Computed values

InGa2BSb4 (R3m) was studied in PET-OMAD-S (machine-learned potential), where its V/N equals 27.0 Å^3/atom.
Ba<sub>2</sub>FeF<sub>6</sub> (#139) was studied in SevenNet-0 (machine-learned potential), where its V/N equals 16.4 Å^3/atom.
Within DFT-PBEsol, Mn2PtAl3 (Pmmm) (spins parallel) is found to have a V/N of 12.9 Å^3/atom.
Within PET-MAD-S 1.6+D3(BJ) (machine-learned potential), chalcopyrite CuBSe<sub>2</sub> (#122) (-4.5% (001) biaxial strain) is found to have a V/N of 15.9 Å^3/atom.
niobium monosulfide (#187) (+0.75% uniaxial strain parallel to [1-100]) was studied in DFT-HSE06, where its V/N equals 15.3 Å^3/atom. Measurements on unstrained NbS (P-6m2) find a volume of 15.55 Å³/atom (diffraction).
HfRu6Sn (P4/mmm) was studied in PET-OMat-S (machine-learned potential), where its V/N equals 15.5 Å^3/atom.
Sc<sub>2</sub>RePt<sub>3</sub>Si<sub>4</sub> (#115) was studied in HSE12, where its V/N equals 16.2 Å^3/atom.
Within DFT-HSE06, SnZn<sub>5</sub>Se<sub>2</sub>Te<sub>4</sub> (#156) is found to have a V/N of 29.0 Å^3/atom.
PbRu<sub>2</sub>S<sub>6</sub> (#162) (external pressure of 6 GPa) was studied in MACE-MPA-0 (machine-learned potential), where its V/N equals 18.1 Å^3/atom.
Within GFN1-xTB (tight binding), zinc-blende SiGe (F-43m) (-1.2% uniaxial strain along [001]) is found to have a V/N of 23.1 Å^3/atom.
theta-Al2O3 (C2/m) (+3.6% uniaxial strain along [100]) was studied in MACE-MPA-0 (machine-learned potential), where its V/N equals 9.8 Å^3/atom. In experiments on unstrained Al2O3 (C2/m), the volume is 9.37 Å³/atom (diffraction).
Within DFT-PBEsol, Ti2Ni2Au (P4/mbm) is found to have a V/N of 13.7 Å^3/atom.
tetragonal Bi2SnMg (I-42d, #122) (pressure: 3 GPa) was studied in PET-OMAD-S (machine-learned potential), where its V/N equals 34.5 Å^3/atom.
Within TM, Al4Ti3O12 (R-3) is found to have a V/N of 9.4 Å^3/atom.
NaAg<sub>3</sub>HfO<sub>4</sub> (#215) was studied in SOGGA11, where its V/N equals 22.3 Å^3/atom.
FeNi<sub>2</sub>Ga (#123) (external pressure of 7.5 GPa) was studied in DFT-PBEsol, where its V/N equals 10.9 Å^3/atom.
C<sub>6</sub>H<sub>2</sub>B<sub>2</sub>Cl<sub>2</sub>O<sub>4</sub> (#2) (external pressure of 2 GPa) was studied in rVV10, where its V/N equals 11.4 Å^3/atom. In experiments on C6H2B2Cl2O4 (P-1) at ambient pressure, the volume is 13.04 Å³/atom (100 K, diffraction).
Within DFT-r2SCAN, ordered Ta<sub>0.5</sub>Nb<sub>0.5</sub>Pd<sub>3</sub> (#187) (+1% (11-20) biaxial strain) is found to have a V/N of 15.4 Å^3/atom.
CdCl3 (C2) was studied in DFT-PBEsol, where its V/N equals 29.5 Å^3/atom.
Ge<sub>5</sub>H<sub>10</sub>N<sub>2</sub>Te<sub>2</sub> (#15) (external pressure of 6 GPa) was studied in rVV10, where its V/N equals 12.8 Å^3/atom.
FeCoNi<sub>14</sub> (#38) was studied in EAM (force field), where its V/N equals 11.0 Å^3/atom.
scrutinyite (lead(IV) oxide) (-0.8% uniaxial strain parallel to [001]) was studied in PET-OMAD-S (machine-learned potential), where its V/N equals 13.8 Å^3/atom. As measured, unstrained PbO2 (Pbcn) has a volume of 13.49 Å³/atom (diffraction).
RbLiH<sub>2</sub>Br<sub>2</sub>Cl<sub>2</sub> (#1) was studied in DFT-r2SCAN, where its V/N equals 25.5 Å^3/atom.
Within optB88-vdW, carbon diselenide (#136) is found to have a V/N of 30.1 Å^3/atom.